Computed values

Compound, Symmetry, System, Functional, Remark, Result, experiment
GaGeIn3Te5, "C2, No. 5", "Bi replacing Te (site 5 of 5), sublattice concentration 1/15", rev-vdW-DF2, doubtful: it includes the strain energy of another functional's geometry, substitution energy 0.73 eV, -
O'3-NaNiO2, -, -, GGA-PBEsol, -, volume per atom 9.8 Å3/atom, volume = 9.98 Å³/atom (diffraction)
ordered Ge0.5Si0.5O2, "C2, No. 5", -, r²SCAN, -, volume per atom 16.6 Å3/atom, -
AgMg2Pt, "P4/mmm, No. 123", -, GGA-PBEsol, -, C13 90.31 GPa; C33 96.12 GPa; C44 68.37 GPa; Poisson's ratio from the Hill-averaged bulk and shear moduli 0.375, -
L12 Au3Pt(111), "Pm-3m, No. 221", slab thickness = 7.0 Å, r²SCAN, "doubtful: the k-mesh, or the interpolation on it, may be too coarse", DOS near EF (about ±0.2 eV) 0.359 states/eV per atom, -
Ga2InSb3, "I-4m2, No. 119", -, r²SCAN, -, unit cell dimension a 4.436 Å; lattice parameter c 18.86 Å; ρ_calc 5.543 g/cm^3; average nearest-neighbor distance ⟨dNN⟩ 2.697 Å; min. internuclear distance 2.675 Å, -
ordered MoSe1.5Te0.5, "P3m1, No. 156", "(0001) biaxial strain, ε∥ = -3%", LDA, -, calculated maximum gap around the Fermi energy 0.577 eV; calculated ε(lowest unoccupied) − ε(highest occupied) 0.577 eV, "MoSe1.5Te0.5 (alloy, P63/mmc): optical gap = 1.42 eV (1 layer, photoluminescence peak)"
CoFe2Ni(110), "P4/mmm, No. 123", slab thickness = 8.1 Å, GGA-PBE, doubtful: it includes the strain energy of another functional's geometry, surface energy per unit area 1.86 J m-2, -
Mo4V(010), "Fmmm, No. 69", slab thickness = 6.7 Å, vdW-DF-cx, -, WF 4.50 eV, -
ordered PbS0.8Se0.2, "R-3m, No. 166", -, PET-OMat-S (machine-learned potential), -, lowest optical phonon frequency at Γ (imaginary shown as negative) 27.50 cm-1, -
Al2As2GaP, "Cm, No. 8", -, MACE-MPA-0+D3(BJ) (machine-learned potential), -, volume per atom 21.9 Å3/atom, -
GeHfO8Zr2, "Pm, No. 6", "Sc replacing Zr (site 1 of 2), sublattice concentration 1/4", GGA-PBE, doubtful: it includes the strain energy of another functional's geometry, substitution energy 2.55 eV, -
In2SeS, Pmn21, -, WC, -, calculated E_gap 0.59 eV, -
Hf2Si4TiV, "Pm, No. 6", "Mo replacing vanadium, sublattice concentration 1/4", GGA-PBEsol, -, DOS near EF (about ±0.4 eV) 0.495 states/eV per atom, -
ordered W0.5Mo0.5Se2, -, "Ta replacing W in a sheet, sublattice concentration 1/6", GGA-PBE, doubtful, substitution energy -0.65 eV, -
N4PSc5(001), "I4/m, No. 87", slab thickness = 4.8 Å, LDA, -, ionisation energy 4.60 eV, -